YPaO4 (I4_1/amd, No. 141), +4.5% biaxial strain in the (001) plane, other dimensions held; r2SCAN+D3(BJ); theoretical direct band gap 2.907 eV
SiO2 (I41/amd); optB88-vdW; theoretical direct band gap 6.560 eV [experiment: SiO2 (P42/mnm): optical gap 8.75 eV (single crystal, 290 K, optical absorption threshold)]